DFT results

Formula & Space group & System & expt. & Method & Remark & Result \\
\hline
PdAl & P213 & - & - & optB88-vdW & - & density of states within about 0.2 eV of the Fermi level 0.275 states/eV per atom \\
LaInAlGe2 & P3m1 & - & - & DFT-r2SCAN & - & density of states within about 0.2 eV of the Fermi level 0.355 states/eV per atom \\
cubic InNiSb & F$\bar{4}$3m & - & - & DFT-r2SCAN & - & density of states within about 0.2 eV of the Fermi level 0.345 states/eV per atom; mean Fermi velocity 7.481 10⁵ m/s; shear modulus (Hill average) 37.31 GPa; Young's modulus (Hill average) 99.01 GPa; elastic constant C11 155.3 GPa; elastic constant C12 65.44 GPa \\
YZn2Ge2 & P-3m1 & - & - & DFT-r2SCAN & - & density of states within about 0.2 eV of the Fermi level 0.380 states/eV per atom; Drude plasma energy (mean over directions) 5.294 eV; Drude plasma energy (in the basal plane) 5.184 eV; Drude plasma energy (along c) 5.506 eV; resistivity times mean free path, ρλ (mean over directions) 14.10 10⁻¹⁶ Ω m²; resistivity times mean free path, ρλ (in the basal plane) 14.53 10⁻¹⁶ Ω m² \\
trigonal PtAl$_{5}$ & P$\bar{3}$m1 & - & - & DFT-HSE06 & - & density of states within about 0.2 eV of the Fermi level 0.282 states/eV per atom \\
tetragonal MgY$_{2}$Ag & P4/mmm & - & - & LAK & - & density of states within about 0.2 eV of the Fermi level 0.828 states/eV per atom; mean Fermi velocity 3.581 10⁵ m/s \\
TiRh4 & I4/mmm & on the lattice of CrRh4 & - & MS-B86bl & - & density of states within about 0.2 eV of the Fermi level 1.056 states/eV per atom \\
tetragonal FeMn$_{4}$ & I4/m & - & - & DFT-r2SCAN & not the ground state; doubtful & density of states within about 0.2 eV of the Fermi level 1.442 states/eV per atom; shear modulus (Hill average) 143.6 GPa; Young's modulus (Hill average) 373.3 GPa; elastic constant C11 468.3 GPa; elastic constant C12 210.7 GPa; elastic constant C13 253.3 GPa \\
ZrCu2Ni2Ga & Imm2 & -0.5% biaxial strain in the (001) plane & - & HSE12 & - & density of states within about 0.2 eV of the Fermi level 0.431 states/eV per atom; energy relative to the unstrained cell 0.342 meV/atom; mean in-plane stress, positive in tension -0.989 GPa \\
orthorhombic HfNb$_{2}$ & Cmcm & - & - & DFT-r2SCAN & - & density of states within about 0.2 eV of the Fermi level 1.262 states/eV per atom \\
orthorhombic SrCaAuAl & Amm2 & - & - & r2SCAN+SOC & - & density of states within about 0.2 eV of the Fermi level 0.764 states/eV per atom; mean Fermi velocity 4.187 10⁵ m/s \\
tetragonal MgIrCu$_{2}$ & P4/mmm & - & - & DFT-PBEsol & - & density of states within about 0.2 eV of the Fermi level 0.530 states/eV per atom; mean Fermi velocity 5.100 10⁵ m/s; shear modulus (Hill average) 65.25 GPa; Young's modulus (Hill average) 172.8 GPa; elastic constant C11 214.7 GPa; elastic constant C12 123.4 GPa \\
rhombohedral Cu$_{2}$Ga$_{2}$O$_{5}$ & R3m & - & - & r2SCAN+D3(BJ) & - & density of states within about 0.2 eV of the Fermi level 0.276 states/eV per atom; spin polarisation near the Fermi level -99.96 %; largest spin moment on one atom 0.661 μB \\
Pd2RhAl & P4/mmm & - & - & r2SCAN+rVV10 & - & density of states within about 0.2 eV of the Fermi level 0.887 states/eV per atom; mean Fermi velocity 3.933 10⁵ m/s \\
CrB-type YGe & - & - & - & DFT-HSE06 & - & density of states within about 0.2 eV of the Fermi level 0.392 states/eV per atom; mean Fermi velocity 5.751 10⁵ m/s \\
ScSbSe & P4/nmm & +4.5% uniaxial strain along [001] & - & DFT-PBEsol & - & density of states within about 0.2 eV of the Fermi level 0.407 states/eV per atom; uniaxial stress, positive in tension 4.080 GPa \\
rhombohedral AuZn$_{2}$Ga & R3m & - & - & DFT-PBEsol & - & density of states within about 0.2 eV of the Fermi level 0.297 states/eV per atom; elastic constant C11 106.7 GPa; elastic constant C12 103.4 GPa; elastic constant C13 62.75 GPa; elastic constant C33 114.3 GPa; elastic constant C44 6.69 GPa \\
tetragonal BaIrRhB$_{2}$ & I$\bar{4}$m2 & - & - & LAK & - & density of states within about 0.2 eV of the Fermi level 0.211 states/eV per atom \\
tetragonal SrPtSn$_{2}$Si & I4mm & with the lattice vectors of BaPtSn$_{2}$Si & - & DFT-HSE06 & - & density of states within about 0.2 eV of the Fermi level 0.236 states/eV per atom \\
orthorhombic In$_{3}$SbP$_{3}$As & Amm2 & with the lattice vectors of In$_{3}$GaP$_{3}$As & - & DFT-r2SCAN & - & density of states within about 0.2 eV of the Fermi level 0.290 states/eV per atom \\
ZrTi2AgN & P4/mmm & -1% uniaxial strain along [110] & - & DFT-PBEsol & - & density of states within about 0.2 eV of the Fermi level 0.869 states/eV per atom; energy relative to the unstrained cell 1.080 meV/atom; uniaxial stress, positive in tension -2.361 GPa \\
trigonal NbSn$_{2}$S$_{2}$Se$_{4}$ & P3m1 & - & - & rVV10 & - & density of states within about 0.2 eV of the Fermi level 0.314 states/eV per atom \\
TiCoAgCu & P4mm & - & - & DFT (LDA) & - & density of states within about 0.2 eV of the Fermi level 0.878 states/eV per atom; mean Fermi velocity 2.383 10⁵ m/s \\
triclinic AgAl$_{5}$ & P1 & - & - & DFT-HSE06 & doubtful & density of states within about 0.2 eV of the Fermi level 0.372 states/eV per atom \\
monoclinic RhCuTe$_{4}$ & P2/m & ε = +1.6% along [100], all other strain components zero & - & DFT-PBEsol & - & density of states within about 0.2 eV of the Fermi level 0.443 states/eV per atom; energy relative to the unstrained cell 1.323 meV/atom; uniaxial stress, positive in tension 1.031 GPa \\
orthorhombic TaTiMo$_{2}$P$_{4}$ & Pmm2 & - & - & DFT-PBEsol & - & density of states within about 0.2 eV of the Fermi level 0.344 states/eV per atom; shear modulus (Hill average) 134.3 GPa; Young's modulus (Hill average) 331.2 GPa; Poisson's ratio (Hill average) 0.233; longitudinal speed of sound in a polycrystal 7.054 km/s; transverse speed of sound in a polycrystal 4.163 km/s \\
SrPt3Zn2 & P6/mmm & - & - & HISS & - & density of states within about 0.2 eV of the Fermi level 0.372 states/eV per atom \\
tetragonal BaPdGe$_{3}$ & I4mm & ε = -3% along [110], all other strain components zero & - & r2SCAN+D3(BJ)-ATM & - & density of states within about 0.2 eV of the Fermi level 0.359 states/eV per atom; energy relative to the unstrained cell 8.269 meV/atom; uniaxial stress, positive in tension -4.226 GPa \\
tetragonal palladium monoselenide (PdSe) & P4$_{2}$/mmc & P = 6 GPa & - & vdW-DF2 & - & density of states within about 0.2 eV of the Fermi level 0.501 states/eV per atom; mean Fermi velocity 2.497 10⁵ m/s \\
L10 iron platinum & - & - & ordered moment 2.8 μB (for Fe, by neutron diffraction, on a bulk sample) & WC & - & density of states within about 0.2 eV of the Fermi level 0.674 states/eV per atom; mean Fermi velocity 4.838 10⁵ m/s; spin polarisation near the Fermi level -39.69 %; largest spin moment on one atom 2.943 μB \\
tetragonal Cd$_{3}$Zn$_{2}$Sn & P4/mmm & - & - & SOGGA & doubtful & density of states within about 0.2 eV of the Fermi level 0.363 states/eV per atom \\
Ta2W2Cu & I4/mmm & - & - & DFT-HSE06 & - & density of states within about 0.2 eV of the Fermi level 0.486 states/eV per atom \\